DFT results

Within r²SCAN, Sn2Ge2Se2STe (Pm) is found to have a calculated energy band gap of 0.65 eV.
As measured, TaS2 (Fmm2) has a volume of 35.06 Å³/atom (diffraction). TaS2 (R-3m) was studied in rVV10, where its cell volume per atom equals 20.3 Å³ per atom.
Sc2Te (P-3m1) was studied in MS-PBEl, where its formation energy from the elements equals -0.64 eV/atom.
Within GGA-PBEsol, Ti2Hf2N4SO (Amm2) (remark: doubtful) is found to have an effective mass of electrons of 0.28 m₀.